HSE06@PBE gives the (010) surface of baddeleyite-type NbNO in P21/c (5.0 Å film) a computed band gap Eg of 2.0 eV. As measured, NbNO (P21/c) has an optical gap of 2.1 eV (at an unstated temperature, on a film).